First-principles data

According to r²SCAN, orthorhombic boron thiophosphate (I222) has an ε∞ of 4.31.

According to r²SCAN, LiAlH4 (I41/a) has a wavenumber of the most intense Raman band in the 1500–3000 cm⁻¹ region of 1777 1/cm, a Raman scattering efficiency of the strongest peak in the 1500–3000 cm⁻¹ range of 1540.7 10⁻⁹ per cm and steradian, a total Raman scattering efficiency in the 1500–3000 cm⁻¹ range (excluding LO modes) of 1881.7 10⁻⁹ per cm and steradian and an integrated intensity of the strongest Raman peak between 1500 and 3000 cm⁻¹ relative to the whole spectrum of 62 %.

According to r²SCAN, rhombohedral CaPd3PbS2 (R-3m) has a density ρ of 7.20 g/cc, a formation energy with respect to competing phases of 181 meV/atom, an E_coh of 4.11 eV atom⁻¹ and a DOS(EF) of 0.11 per eV per atom.

At the HSE06 level, tetragonal ordered Mg0.8Zn0.2O (I4/mmm) shows a calculated VBM–CBM gap of 4.66 eV.

At the GGA-PBEsol level, hexagonal Ti2AlB2 (P-6m2) shows an electron-phonon resistivity at 300 K of 14.5 μΩ·cm.

As measured, Cu2GeS3 (Cc) has a band gap of 1.65 eV (powder, 295 K, quantum-efficiency edge). According to HSE06, monoclinic copper germanium sulphide has a calculated VBM–CBM gap of 1.20 eV.

At the GGA-PBEsol level, tetragonal PdAu2O4 (P4/m) shows an E_f of -0.27 eV atom⁻¹.

At the r2SCAN+rVV10 level, ZrNI (R-3m) shows a calculated VBM–CBM gap of 0.97 eV.

Measurements on ZnGa2Te4 (I-4) find a band gap of 1.35 eV (defect chalcopyrite, 298 K, structure assignment uncertain). At the HSE06 level, defect chalcopyrite zinc gallium telluride shows a calculated Eg (direct) of 1.99 eV.

At the r2SCAN+rVV10 level, cubic La4SnSe3 (Pm-3m) shows a V/N of 30.1 Å3/atom.

According to r2SCAN+rVV10, K2TiO2F2 (Fmm2) has a density ρ of 3.25 g/cc, a formation energy with respect to competing phases of 24 meV/atom and an E_coh of 5.17 eV atom⁻¹.

According to r²SCAN, rhombohedral Ba3Si2O4Te3 (R3m) has a calculated VBM–CBM gap of 2.37 eV.

According to r²SCAN, tetragonal Pd4Cu3In (I4/mmm) has an E_f of -0.30 eV atom⁻¹.

At the r²SCAN level, orthorhombic TlAlO2 (Pnma) shows a conduction-band effective mass of 0.54 m₀.

According to r²SCAN, tetragonal LuMgIn2 (P4/mmm) has a ρph(300 K) along the best-conducting direction (r2SCAN) of 8.45 μΩ·cm, a ratio of the largest to the smallest principal resistivity calculated with r2SCAN of 1.07, a phonon contribution to the resistivity at 77 K (Ziman formula, r2SCAN meta-GGA) of 1.69 μΩ·cm, a r2SCAN relative temperature coefficient of the electron-phonon resistivity, d(ln ρ)/dT, at 300 K of 0.349 % per K, a Drude relaxation time at 300 K (r2SCAN) of 19.0 fs and a plasma energy ħω_p (r2SCAN) of 5.41 eV.

At the HSE06 level, rhombohedral K3Cu3P2 (R-3m) shows a magnetization M of 0.00 μ_B/atom.

According to r2SCAN+rVV10, LiMnBi (P4/nmm) has a hole effective mass in the heaviest direction of 1.07 m₀, a vertical energy spacing from the valence band edge to the next band below of 0.05 eV, a smallest splitting between the lowest and next conduction bands near the conduction band minimum of 0.00 eV and a minimum splitting between the top two valence bands near the VBM of 0.00 eV.

At the r²SCAN level, cubic Al2ReN4 (Fd-3m) shows a V/N of 10.0 Å3/atom.

At the r2SCAN with independent particles and HSE06's gap, where absorption reaches 1 per μm level, tetragonal SrHgTi2O6 (P4_2/nmc) shows a photon energy at which the absorption coefficient reaches 1 μm⁻¹ of 3.22 eV.

At the r²SCAN level, hexagonal Ta3WS8 (P6_3/mmc) shows a magnetization M of 0.00 μ_B/atom.

At the r2SCAN, for the best-conducting or the mean polarisation level, orthorhombic Mg2Tl (Pnma) shows a ħω_p of the lowest plasmon (most conductive polarisation or polarisation average) of 10.89 eV.

According to HSE06, cubic strontium zinc tungstate (Fm-3m) has a calculated Eg (direct) of 4.64 eV.

At the r²SCAN level, NaTiON (Pmmn) (remark: or more) shows a m*e along the heaviest axis of 50 m₀ and a hole effective mass in the heaviest direction of 50 m₀.

According to r²SCAN, orthorhombic RaSrHfSnO6 (Pmmm) has a conduction-band effective mass of 0.36 m₀.

According to r²SCAN, tetragonal LuAu3 (I4/mmm) has a V/N of 19.1 Å3/atom.

According to r2SCAN+U, tetragonal Ni4CoO5 (I4/m) has a density ρ of 6.71 g/cc and a formation energy with respect to competing phases of 3 meV/atom.

According to r2SCAN+rVV10 with independent particles and HSE06's gap, at long wavelengths, Rb2Ni3S4 (Fmmm) has a long-wavelength birefringence in the independent-particle approximation of 0.148 and a long-wavelength refractive index (IPA) of 2.41.

According to rev-vdW-DF2, hexagonal Hf4SbTe3 (P-6m2) has a V/N of 23.4 Å3/atom.

At the Boltzmann equation in PET-MAD (on a structure that the potential relaxed and DFT didn't) level, AuInS2 (R-3m) (temperature: 300) shows a mean lattice thermal conductivity κL at 300 K (BTE, machine learning potential) of 6.90 W/m·K, a lattice thermal conductivity (LTC) along the highest-LTC direction, MLFF-based BTE, 300 K of 11.00 W/m·K, a lowest directional lattice thermal conductivity at 300 K from the Boltzmann transport equation with a machine-learning interatomic potential of 4.80 W/m·K, a lattice thermal conductivity anisotropy ratio κ_max/κ_min at 300 K (BTE, machine-learned potential) of 2.31, a Tr(κL)/3 of the isotope-pure crystal at 300 K from the phonon Boltzmann equation with an ML interatomic potential of 6.90 W/m·K and a mean frequency-normalised phonon linewidth at 300 K from MLIP-based Boltzmann transport of 2.0 %.

At the r²SCAN level, monoclinic Ba3Pt2Bi3 (Cm) shows an E_f of -0.90 eV atom⁻¹.

Experiment gives GeSe (orthorhombic layered, Pnma) a smallest direct gap of 1.21 eV (300 K, photoreflectance). According to HSE06, γ-germanium monoselenide (P6_3mc) has a calculated Eg (direct) of 0.34 eV.

At the an independent-particle absorption spectrum (r2SCAN+rVV10, shifted to HSE06's gap) level, rhombohedral SnSb2Te3I2 (R-3m) shows a maximum theoretical power conversion efficiency (PCE) of a solar absorber layer 100 nm thick of 24.4 %, a refractive-index anisotropy at 589 nm of 1.095, a RI at 589 nm of 4.99 and a calculated blueshift of the optical absorption onset from the electronic band gap of 0.15 eV.